Crystal, Space group, Case, Method, Remark, Volume [Å³/atom], experiment
TiReSi, P-62m, -, BEEF-vdW, -, 14, -
Sn4SSe2Te, C2/m, -, HSE06, -, 28, -
CsKH2Br4, I422, -, HSE06, -, 33, -
SrAgZnSi2, I-4m2, -, HSE06, -, 20, -
BeAg2TiS4, I-42m, -3% axial strain in the [100] direction, r²SCAN+rVV10, -, 20, -
dititanium oxide, Pnnm, -, PBEsol, -, 12, -
ordered ZnGe0.5Si0.5Sb0.5P1.5, P1, -, PET-MAD-S 1.6 (machine-learned potential), -, 21, -
Ru2Al3, P-3m1, -, AM05, -, 15, -
fluorosulfonyl azide, Cc, under an applied pressure of 1 GPa, PET-OMAD-S+D3(BJ) (machine-learned potential), -, 13, -
Rh5Pb, P2/m, -, PBEsol, doubtful: it relaxed to a cell whose proportions differ from the given one's by over 8%, 15, -
ordered Sn0.5Si0.5S0.5Se1.5, Cm, -, r²SCAN+D3(BJ), -, 23, -
KRhTe2, C2/m, -, HSE06, -, 28, -
ThCdNAs, R-3m, -1.5% axial strain in the [11-20] direction, SevenNet-0+D3(BJ) (machine-learned potential), -, 20, -
ZrRuIr6, P4/mmm, -, MACE-MPA-0 (machine-learned potential), -, 15, -
HgZn2SSe2, Imm2, -, PET-OMat-S+D3(BJ) (machine-learned potential), -, 24, -
AuGeBi, P3m1, -, HSE06, -, 24, -
PNO, Cc, +3% biaxial strain parallel to (001), PBEsol, -, 13, -
Ir6Zn3Al2Ga, Immm, -, MS-B86bl, -, 13, -
NiAuIn4, P4/mmm, -, LDA, -, 20, -
Ca2Tl3Al, Cm, -, r2SCAN, -, 27, -
chalcopyrite silver aluminum disulfide, -, -, r2SCAN, -, 21, volume = 20.80 Å³/atom (diffraction)
ordered GaP0.75As0.25, P3m1, -0.5% biaxial strain parallel to (11-20), GFN1-xTB (tight binding), -, 23, -
ordered Mg0.4Zn0.6Te, I-4m2, +0.75% axial strain in the [110] direction, r²SCAN+D4, -, 30, -
ZrZn2Ge, I4/mmm, -, r²SCAN+rVV10, -, 17, -